1. BiSbI6, sheet, +0.8% biaxial strain in its plane: HSE06 electron affinity 3.77 eV
2. rock-salt HfN [Fm-3m]: PW91 volume 11.7 Å³ per atom [experiment: volume 11.53 Å³/atom (diffraction)]
3. delta-WN [P6̄m2]: PBEsol (remark: without LO-TO splitting) highest zone-center phonon frequency 483 cm⁻¹
4. ordered W₀.₇₅Mo₀.₂₅O₃ [P4], biaxial ε∥ = -0.75%, (001) plane: PBE energy relative to the unstrained cell 0.633 meV/atom, mean in-plane stress, positive in tension -0.915 GPa